Simulation summary

[r²SCAN, for the best-conducting or the mean polarisation] Mn4FeGe [C2/m], wavelength: 633, thickness: 10 (remark: above a zero of ε1 at 0.50 eV that is too damped to count): energy of the first plasmon for the polarisation of highest conductivity or averaged over polarisations = 15.73 eV
[DFT (r2SCAN)] Cu6Fe2SnS8 [P-4m2]: volume per atom = 18 Å³ per atom; vs measured: volume 18.22 Å³/atom (diffraction)